{"compound": "InLi₃", "space_group": "P4/mmm", "method": "DFT-PBEsol", "resistivity ρ at 300 K [μΩ·cm]": 17.2}
{"compound": "BeI₄Na₂", "space_group": "P2₁", "method": "DFT-r2SCAN", "total magnetic moment per atom [μ_B/atom]": 0.00}
{"compound": "F₄GaHg", "space_group": "P1̄", "method": "DFT-HSE06", "calculated E_g^dir [eV]": 4.30, "calculated band gap with SOC [eV]": 4.18}
{"compound": "In₇LuNi₂", "space_group": "I4/mmm", "method": "DFT-r2SCAN", "solar absorptance α_s (flat surface) [%]": 35, "plasmonic quality factor −ε_1/ε_2 at 633 nm": 0.38, "reflectance at 633 nm [%]": 64, "visible light transmittance of a film 10 nm thick [%]": 19, "reflectance difference between polarizations at 633 nm [points]": 11, "⟨ε_2^inter⟩ (λ = 800–2500 nm)": 38.4}
{"compound": "Mg₆N₂PSb", "space_group": "P4/mmm", "method": "DFT-r2SCAN", "electron band mass [m_0]": 0.29}
{"compound": "GaPdY", "space_group": "Pnma", "method": "DFT-r2SCAN", "formation energy from the elements [eV/atom]": -0.94}
{"compound": "L12 Pt₃Y", "space_group": "Pm3̄m", "method": "BEEF-vdW", "formation energy from the elements [eV/atom]": -1.01, "observed": "formation enthalpy = -347.6 kJ/mol, or -0.9007 eV/atom (direct synthesis calorimetry)"}
{"compound": "CsCu₂Te₈Ti₂", "space_group": "Cm", "method": "r2SCAN+rVV10", "crystal density [g/cm3]": 5.74, "energy relative to competing phases [meV/atom]": 1, "cohesive energy (E_coh) [eV/atom]": 3.60, "density of states at the Fermi level [per eV per atom]": 0.22}
{"compound": "Cd₅Cl₂Te₄", "space_group": "P4̄m2", "method": "r2SCAN+rVV10", "average volume per atom [Å^3/atom]": 32.1}
{"compound": "Al₂GeN₄Zn", "space_group": "I4̄2m", "method": "r2SCAN+rVV10", "average volume per atom [Å^3/atom]": 10.8}
{"compound": "CsInSbBr7", "space_group": "Cm", "method": "r2SCAN+rVV10", "crystal density [g/cm3]": 4.27, "energy relative to competing phases [meV/atom]": 41, "cohesive energy (E_coh) [eV/atom]": 2.74}
{"compound": "Cd₃Ga₄MoO₁₂", "space_group": "Ia3̄", "method": "r2SCAN with independent particles and HSE06's gap, at long wavelengths", "Δn(ω→0) in the IPA": 0.000, "n(0) (IPA)": 2.19}
{"compound": "Sr2PtGa", "space_group": "R3m", "method": "DFT-r2SCAN", "crystal density [g/cm3]": 5.37, "energy relative to competing phases [meV/atom]": 6, "cohesive energy (E_coh) [eV/atom]": 3.77, "density of states at the Fermi level [per eV per atom]": 0.84}
{"compound": "B₂Ti₂Zn", "space_group": "Cmmm", "method": "DFT-r2SCAN", "ρ_ph(300 K) along the best-conducting direction (r2SCAN) [μΩ·cm]": 12.49, "ratio of the largest to the smallest principal resistivity calculated with r2SCAN": 1.55, "r2SCAN electron-phonon resistivity at 77 K in the Ziman approximation [μΩ·cm]": 0.97, "temperature coefficient of the phonon-limited resistivity at 300 K [% per K]": 0.47, "Drude relaxation time at 300 K (r2SCAN) [fs]": 24.5, "ħω_p (r²SCAN) [eV]": 3.68}
{"compound": "OsTa₂", "space_group": "I4/mmm", "method": "DFT-PBEsol", "smallest principal value of the phonon-limited resistivity tensor at 300 K [μΩ·cm]": 21.21, "ρ_max/ρ_min over crystal directions": 1.28, "square-wire resistivity ρ (w = 8 nm, T = 300 K) [μΩ·cm]": 35.8}
{"compound": "Se₄Ta", "space_group": "Cccm", "method": "DFT-r2SCAN", "average volume per atom [Å^3/atom]": 26.6}